Crystal  Symmetry  Case  lab value  Theory  Result
MnBi$_{2}$Te$_{4}$  R-3m, rhombohedral  two-dimensional (2D) nanosheet, 2 layers  MnBi2Te4 (R-3m): band gap 0.06 eV (film, 2 layers, 7 eV laser ARPES)  HSE06  calculated bandgap energy 0.98 eV
TaCo$_{2}$Ag  Fm-3m, cubic  -  -  PET-OMat-S (machine-learned potential)  mean atomic volume 13.7 Å^3/atom
IrPd$_{2}$NiGe$_{2}$  P-4m2, tetragonal  (001) face, 12.7 Å film  -  r²SCAN+rVV10  E$_{vac}$ − E$_{F}$ 4.78 eV
KInTe$_{2}$  I4/mcm, tetragonal  (101) face, 5.7 Å film  -  PET-OMat-S (machine-learned potential)  surface energy σ 0.10 J m-2